Computed values

## AgGe [Cmcm]
r²SCAN results
average volume per atom: 18 Å^3/atom

## Ca2NiPtGa [Imm2], at 1.5 GPa
r²SCAN results
average volume per atom: 20 Å^3/atom

## CrSi2-type tantalum digermanide, under an applied pressure of 5 GPa
TM results
average volume per atom: 15 Å^3/atom
lab value: TaGe2 (P6222) at ambient pressure: volume = 15.79 Å³/atom (diffraction)

## B$_{2}$Ba$_{2}$O$_{6}$Sr [R-3m, No. 166]
PET-OMAD-S (machine-learned potential) results
average volume per atom: 15 Å^3/atom

## Cu3BiTe4 [I4/mmm]
r²SCAN+SOC results
average volume per atom: 24 Å^3/atom

## In2B3As4Sb [Cm]
r²SCAN results
average volume per atom: 20 Å^3/atom

## MoSi2-type AlAu$_{2}$, uniaxial strain ε = +0.8% along [110]
EAM (force field) results
average volume per atom: 17 Å^3/atom

## Al$_{3}$O$_{6}$Y [R3, No. 146], uniaxial strain ε = +1.5% along [0001]
SCAN+rVV10 results
average volume per atom: 10 Å^3/atom

## AgBa$_{2}$ [I4/mcm, No. 140]
r²SCAN+SOC results
average volume per atom: 44 Å^3/atom

## Al$_{4}$MgSr [P6/mmm, No. 191], uniaxial strain ε = -2% along [11-20]
HISS results
average volume per atom: 22 Å^3/atom

## cubic perovskite Cl$_{3}$MgRb
TPSS results
average volume per atom: 26 Å^3/atom
lab value: Cl3MgRb (P63/mmc): volume = 25.54 Å³/atom (diffraction)

## alpha-germanium telluride [R3m, No. 160], uniaxial strain ε = -1% along [1-100]
WC results
average volume per atom: 26 Å^3/atom
lab value: unstrained GeTe (Fm-3m): volume = 26.81 Å³/atom (diffraction)

## NbS$_{4}$W [P2/m, No. 10]
GFN1-xTB (tight binding) results
average volume per atom: 16 Å^3/atom

## N$_{3}$WY [Pm, No. 6], (001) biaxial strain, ε = -1.2%
PET-OMat-S (machine-learned potential) results
average volume per atom: 15 Å^3/atom

## Ba$_{2}$O$_{3}$Sr [Cmcm, No. 63], under an applied pressure of 6 GPa
r²SCAN+D3(BJ)+SOC results
average volume per atom: 18 Å^3/atom

## MgTe$_{2}$Zn [P-31m, No. 162]
r²SCAN+SOC results
average volume per atom: 25 Å^3/atom